First-principles data

Compound & Space group & System & experiment & Theory & Result \\
\hline
K$_2$ZrMoO$_6$ & P4/mmm, No. 123 & at p = 8 GPa & - & SCAN & DOS within ~0.2 eV of E$_F$ 0.108 states/eV per atom \\
wurtzite InN & - & - & volume = 15.39 Å³/atom (diffraction) & PBE & volume per atom 16.1 Å^3/atom \\
Li$_2$SnWO$_6$ & P4/m, No. 83 & - & - & PBEsol & lattice parameter along the a axis 5.375 angstrom; c-axis length 3.889 angstrom; ρ$_{calc}$ 6.094 g/cc; average nearest-neighbor distance 2.002 angstrom; minimum first-shell coordination distance d$_{min}$ of W 1.894 angstrom; d$_{max}$ from W to its first coordination shell 1.945 angstrom \\
ordered Bi$_2$Se$_{0.5}$Te$_{2.5}$ & Cm, No. 8 & at p = 4 GPa & - & rev-vdW-DF2 & volume per atom 29.9 Å^3/atom \\